DFT results

We ran WC on silicon (Ia-3) (at 6 GPa) and found that its volume is 17.2 Å³/atom. Experiment gives Si (Ia-3) at ambient pressure a volume of 18.26 Å³/atom (diffraction).

We ran r2SCAN meta-GGA on La4Se3O4 (Amm2) ((010) biaxial strain, ε = -0.8%) and found that its volume is 20.9 Å³/atom. In experiments on unstrained La4Se3O4 (Amm2), the volume is 21.19 Å³/atom (diffraction).

We ran HSE06 hybrid DFT on Mn2SrSb2 (P-3m1) ((0001) biaxial strain, ε = -2%) (remark: not the ground state; doubtful: it relaxed to a cell whose proportions differ from the given one's by over 8%) and found that its volume is 28.8 Å³/atom.

When CoSb2-type iridium pernitride ((010) biaxial strain, ε = +2.4%) is calculated with HSE06 hybrid DFT, the lattice constant a is 4.917 Å, the b is 4.841 Å, the lattice parameter c is 4.959 Å, the density is 13.03 g/cm3, the ⟨dNN⟩ is 1.626 Å and the minimum first-shell distance around N is 1.424 Å.

We ran DFT (PBEsol) on B3P2Sb (Imm2) (+3.6% strain along [100], no Poisson relaxation) and found that its strain energy is 16.33 meV atom⁻¹ and its longitudinal stress in uniaxial tension (+) or compression (−) is 10.51 GPa.

We ran PET-OMat-S (machine-learned potential) on CoRu2 (C2/c) and found that its volume is 12.7 Å³/atom.

We ran DD-PBE0+SOC on AuH4WNS4 (I-4) and found that its computed direct band gap is 2.744 eV.

We ran DFT (PBEsol) on HgMgO2 (R-3m) (at 4 GPa) and found that its wavenumber of the lowest-lying optical phonon at the Brillouin zone centre (negative if imaginary) is 126.8 cm⁻¹.

We ran SevenNet-l3i5 (machine-learned potential) on Ba3GeO5 (P-43m) and found that its modulus of rigidity (Hill average) is 23.76 GPa, its isotropic Young's modulus in the Voigt–Reuss–Hill (VRH) scheme is 64.13 GPa, its elastic stiffness constant C11 is 92.27 GPa, its elastic stiffness constant C12 is 60.27 GPa, its elastic stiffness constant C44 is 30.98 GPa and its Voigt-Reuss-Hill Poisson ratio ν_VRH is 0.349.

We ran HISS on scandium(III) selenide (Pnma) and found that its volume is 21.4 Å³/atom.

When LiGePSe (R3m) is calculated with PET-OMat-S (machine-learned potential), the formation energy is -0.46 eV atom⁻¹.

We ran r2SCAN meta-GGA on AlInNa2SeS3 (P1) and found that its wavenumber of the lowest-lying optical phonon at the Brillouin zone centre (negative if imaginary) is 74.18 cm⁻¹, its ⟨ε∞⟩ is 4.164 and its orientationally averaged refractive index in the long-wavelength limit is 2.041.

When Ca3SbBrCl2 (P4/mmm) is calculated with r2SCAN meta-GGA, the formation energy is -2.11 eV atom⁻¹.

When GaAl6As7 (I-4m2) is calculated with DFT (PBEsol) (remark: doubtful), the electron effective mass is 0.32 mₑ.

When SnGeSeTe (R3m) (-3% biaxial strain in the (0001) plane) is calculated with r2SCAN meta-GGA, the lattice constant a is 4.079 Å, the lattice parameter c is 23.33 Å, the density is 5.897 g/cm3, the ⟨dNN⟩ is 2.783 Å, the minimum first-shell distance around Sn is 2.781 Å and the d_max from Sn to its first coordination shell is 2.781 Å.

When Sn2Cu2Pt (P-6m2) is calculated with PET-MAD-S 1.6 (machine-learned potential), the bulk modulus is 116 GPa.

We ran r2SCAN+D3(BJ) on Pt3TiS8 (P-3m1) and found that its formation energy is -0.78 eV atom⁻¹.

When Cd2Zr (Fddd) (same cell size and shape as ZrSn2) is calculated with OFR2, the density of states within about 0.2 eV of the Fermi energy is 1.154 states/eV per atom.

We ran MACE-MPA-0 (machine-learned potential) on TiAl2MgO6 (R3) (-3.6% [0001] uniaxial strain) and found that its strain energy is 10.67 meV atom⁻¹ and its longitudinal stress in uniaxial tension (+) or compression (−) is -9.759 GPa.

When ZnCuAgBa (R3m) is calculated with PBEsol+SOC (remark: doubtful), the avg. Fermi velocity vF is 5.493 10⁵ m/s.

We ran r2SCAN meta-GGA on IrYP2 (I-4m2) and found that its density of states within about 0.2 eV of the Fermi energy is 0.444 states/eV per atom and its avg. Fermi velocity vF is 4.747 10⁵ m/s.

We ran DFT (PBEsol) on InAu2Cu (P4/mmm) and found that its volume is 16.6 Å³/atom.

When AlPtTa (F-43m) (-2.4% [110] uniaxial strain) is calculated with r2SCAN meta-GGA, the volume is 18.1 Å³/atom.

When AlGa3Ca (I4mm) is calculated with SevenNet-0 (machine-learned potential), the bulk modulus is 49 GPa.

We ran WC on AuLaOS (Cmme) and found that its volume is 18.9 Å³/atom.

We ran r2SCAN+SOC on HgCd2Mg2Te5 (Imm2) and found that its formation energy is -0.68 eV atom⁻¹.

When Sn2SiGe3 (P3m1) is calculated with r2SCAN meta-GGA, the lattice constant a is 4.199 Å, the lattice parameter c is 10.32 Å, the density is 5.095 g/cm3 and the ⟨dNN⟩ is 2.544 Å.

When D022 TaNi3 (I4/mmm) (-3.6% biaxial strain in the (001) plane, other dimensions held) is calculated with EAM (force field), the wavenumber of the lowest-lying optical phonon at the Brillouin zone centre (negative if imaginary) is 177.9 cm⁻¹.

When CdSr2Sb2 (Cmc2_1) (+0.5% [001] uniaxial strain) is calculated with AM05, the computed band gap is 0.61 eV.

When CaMgZn (I4mm) is calculated with HSE12s (remark: doubtful: it relaxed to a cell whose proportions differ from the given one's by over 8%), the computed band gap is 0.00 eV.

When Zn2CdS2Se (C222) is calculated with r2SCAN meta-GGA, the formation energy is -0.74 eV atom⁻¹.

We ran PET-OMat-S (machine-learned potential) on Al2SrP2 (R-3m) and found that its formation energy is -0.73 eV atom⁻¹.